Simulation summary

KMoF6 (Immm, orthorhombic); r²SCAN+U; volume per atom 23 Å³/atom
CrF3 (R-3c, rhombohedral); HSE06; volume per atom 12 Å³/atom
LiBO2 (Pmc21, orthorhombic); PBE; volume per atom 7 Å³/atom; vs experiment: LiBO2 (P21/c): volume 9.26 Å³/atom (diffraction)
V3GeH2 (Ama2); r2SCAN; volume per atom 10 Å³/atom
La2O2Se (P-3m1, trigonal); PBE; volume per atom 21 Å³/atom; vs experiment: volume 20.44 Å³/atom (diffraction)
Y2Te3 (R-3m); PBE; volume per atom 37 Å³/atom
Zr2As (I4/mcm, tetragonal); r2SCAN; volume per atom 20 Å³/atom
KBa2TaO5 (P4/nmm); r2SCAN; volume per atom 17 Å³/atom
Ba3SiO5 (P-43m); HSE06; volume per atom 18 Å³/atom; vs experiment: Ba3SiO5 (I4/mcm): volume 16.62 Å³/atom (diffraction)
AcPtSb (P63/mmc, hexagonal); r²SCAN+rVV10; volume per atom 27 Å³/atom
ZrGeSb (P4/nmm, tetragonal); PBE; volume per atom 21 Å³/atom
KSrTiRuO6 (F-43m, cubic); r²SCAN+rVV10; volume per atom 12 Å³/atom
LiHCO3 (Cc); HSE06; volume per atom 10 Å³/atom
AgSH (Ama2, orthorhombic); r2SCAN; volume per atom 18 Å³/atom
Tl2HgSnS4 (I-42m); r2SCAN; volume per atom 26 Å³/atom
RbAg2LuF6 (R3, rhombohedral); PBE0; volume per atom 18 Å³/atom
Nb13Sb3 (Fm-3, cubic); PBE; volume per atom 19 Å³/atom
CsInI2 (Amm2); r²SCAN+rVV10; volume per atom 42 Å³/atom
Cs2V4O11 (Pmm2, orthorhombic); r²SCAN+rVV10; volume per atom 17 Å³/atom
GaI2Br (P21/c, monoclinic); r²SCAN+D4; volume per atom 40 Å³/atom
Cd2Pt3O8 (C2/m, monoclinic); r2SCAN; volume per atom 12 Å³/atom
Gd6FeBi2 (P-62m, hexagonal); r²SCAN+rVV10; volume per atom 29 Å³/atom; vs experiment: volume 28.51 Å³/atom (210 K, diffraction)
RbCeSe2 (R-3m, rhombohedral); r²SCAN+rVV10; volume per atom 33 Å³/atom; vs experiment: volume 32.86 Å³/atom (153 K, diffraction)
Pb2ZnF6 (I4/mmm, tetragonal); HSE06; volume per atom 14 Å³/atom
NbReO6 (P21/m); r²SCAN+rVV10; volume per atom 13 Å³/atom
marcasite RuP2; r2SCAN; volume per atom 15 Å³/atom; vs experiment: volume 14.42 Å³/atom (diffraction)
CsWF7 (R3m, rhombohedral); PBE0; volume per atom 19 Å³/atom
KNaCdTe2 (P3m1, trigonal); r2SCAN; volume per atom 34 Å³/atom
Na12Cu3Se8 (I-4m2); r²SCAN+rVV10; volume per atom 25 Å³/atom
GdAuSn (F-43m, cubic); r2SCAN; volume per atom 26 Å³/atom
RbCuCrF6 (I-4m2, tetragonal); r²SCAN+U; volume per atom 14 Å³/atom
Bi2Sn3I6 (P-3m1, trigonal); r²SCAN+rVV10; volume per atom 40 Å³/atom